## Cd3Hg3S4Se2 in Cm, -1.6% uniaxial strain along [100]
SevenNet-0 (machine-learned potential) results
volume: 28 Å^3/atom

## MgZn2O3 in Cm, Cm ordering, 50% unlike pairs
SevenNet-l3i5+D3(BJ) (machine-learned potential) results
volume: 12 Å^3/atom

## MgSnZn2O4 in Cm
MACE-MPA-0 (machine-learned potential) results
volume: 14 Å^3/atom

## ordered CdS0.5Se0.5 in P3m1, at a pressure of 2 GPa
SevenNet-l3i5 (machine-learned potential) results
volume: 27 Å^3/atom

## TiHfGe2Si2 in C2
SevenNet-l3i5 (machine-learned potential) results
volume: 16 Å^3/atom

## SrCaHf2O6 in P4/mmm, at a pressure of 3 GPa
PBE results
volume: 14 Å^3/atom

## Cu4In3Sn in Pmm2, +2.4% uniaxial strain along [001]
MACE-MPA-0 (machine-learned potential) results
volume: 18 Å^3/atom

## chalcopyrite CuTlSe2
PET-OMat-S+D3(BJ) (machine-learned potential) results
volume: 25 Å^3/atom
observed: volume = 24.81 Å³/atom (diffraction)